At the DFT (PBEsol) level, Al substituting for Si (next to 1 Ge, 4 Mo, 4 Si and 1 W) in W2MoGe3Si3 [Fmm2] (1 in 12) (remark: doubtful: it relaxed to a cell whose proportions differ from the given one's by over 8%) shows a density of states N(E) averaged over approximately EF ± 0.4 eV of 0.224 states/eV per atom.
At the HSE12 level, the (11-20) surface plane of rhombohedral Sc4Zn3Al intermetallic [R-3m, rhombohedral] (d_slab = 9.4 Å) shows a work function Φ of 3.90 eV.
At the MACE-MPA-0 (machine-learned potential) level, orthorhombic TaIr5 intermetallic [Cmmm, orthorhombic] shows a Hill-averaged shear modulus GH of 202.9 GPa, a Hill Young's modulus EH of 515.2 GPa, a VRH Poisson's ratio of 0.270, a polycrystalline longitudinal sound velocity of 5.511 km/s, a transverse elastic wave velocity in the polycrystal of 3.096 km/s and a Debye characteristic temperature from elastic data of 416.5 K.
At the SG4 level, the point defect As_Cu× in hexagonal barium copper arsenide (BaCuAs) [P63/mmc, hexagonal] (relative to the pure elements, supercell of 24 atoms) (remark: doubtful: it includes the strain energy of another functional's geometry) shows a formation energy of -0.23 eV.
At the DFT-LDA level, chalcopyrite silver thioaluminate shows a theoretical maximum gap around the Fermi energy of 1.778 eV and a theoretical ε(lowest unoccupied) − ε(highest occupied) of 1.778 eV. As measured, AgAlS2 (I-42d) has a band gap of 3.13 eV (single crystal, room-temperature gap).
At the DFT (PBEsol) level, monoclinic Mg2Hf2Pt3 intermetallic [Cm, monoclinic] (remark: doubtful: it relaxed to a cell whose proportions differ from the given one's by over 8%) shows an average volume per atom of 18.2 A^3/atom.
At the DFT (PBEsol) level, the point defect Hf_Rh× in hexagonal Hf3Rh2Al3 intermetallic [P-62m, hexagonal] (relative to the pure elements, supercell of 24 atoms) shows a formation energy of 3.62 eV.
At the hybrid DFT (HSE06) level, monoclinic thallium cadmium mercury selenide (Tl4CdHgSe4) [P2/m, monoclinic] shows an E_mix (ref. Tl2HgSe2 and Tl2CdSe2, both Pbam) of 0.046 meV/atom.
At the rev-vdW-DF2 level, 1T-TiSSe (remark: doubtful: the k-mesh, or the interpolation on it, may be too coarse) shows a density of states N(E) averaged over approximately EF ± 0.2 eV of 0.270 states/eV per atom.
At the B3PW91 level, the point defect Co_Zr in c-trizirconium tetranitride [I-43d, cubic] (1-in-12 replacement) shows a theoretical ε(lowest unoccupied) − ε(highest occupied) of 0.000 eV.
According to N12, the point defect P_Zn (site 1 of 2) in orthorhombic trizinc divanadate [Cmce, orthorhombic] (1-in-6 replacement) has a substitution energy of 2.32 eV.
At the DFT (r2SCAN) level, the point defect Sb_Pb (site 2 of 3) in orthorhombic ordered PbS0.25Se0.75 [Imm2, orthorhombic] (1-in-16 replacement) (remark: doubtful) shows a substitution energy of 1.64 eV.
At the hybrid DFT (HSE06) level, the point defect Sb_Te in orthorhombic magnesium ditelluride [Pnnm, orthorhombic] (1-in-32 replacement) shows a theoretical maximum gap around the Fermi energy of 0.986 eV and a theoretical ε(lowest unoccupied) − ε(highest occupied) of 0.000 eV.
According to HSEsol, orthorhombic cesium telluride (Cs2Te3) [Immm, orthorhombic] has a theoretical minimum direct band gap of 1.228 eV.
According to HISS+SOC, the monoclinic MoTa2Ge2Si4(001) surface [C2, monoclinic] (d_slab = 13.2 Å) has a theoretical energy band gap of 0.00 eV.
According to r²SCAN+rVV10, the point defect Li_Pb in tetragonal lead cadmium zinc selenide (PbCdZn2Se4) [I-4, tetragonal] (1-in-4 replacement) has a theoretical maximum gap around the Fermi energy of 1.082 eV and a theoretical ε(lowest unoccupied) − ε(highest occupied) of 0.000 eV.
According to HSE12s, hexagonal YFBr2 [P63/mmc, hexagonal] has a theoretical minimum direct band gap of 5.219 eV.
According to PET-OMat-S (machine-learned potential), monoclinic Ga3InP3As [Pm, monoclinic] has a Debye characteristic temperature from elastic data of 348.5 K.
At the DFT (r2SCAN) level, monoclinic aluminum vanadium oxide (Al3VO6) [Cm, monoclinic] shows an average volume per atom of 9.2 A^3/atom.
According to DFT (PBEsol), the point defect Al_Mo in a sheet of molybdenum(IV) telluride (1-in-12 replacement) (remark: doubtful) has a work function Φ of 4.72 eV.
At the DFT (r2SCAN) level, the (010) surface plane of monoclinic Zr2RhAu6 intermetallic [C2/m, monoclinic] (d_slab = 3.8 Å) shows a work function Φ of 4.72 eV.
At the MS0 level, the (110) surface plane of tetragonal Ta4Mo5 intermetallic [I4/mmm, tetragonal] (d_slab = 6.8 Å) shows a work function Φ of 4.68 eV.
According to rVV10, trigonal strontium ruthenium oxide (SrRu2O6) [P-31m, trigonal] has a theoretical ε(lowest unoccupied) − ε(highest occupied) of 0.000 eV.
At the SG4 level, hexagonal yttrium zirconium boride (YZrB4) [P6/mmm, hexagonal] shows a density of states N(E) averaged over approximately EF ± 0.2 eV of 0.240 states/eV per atom.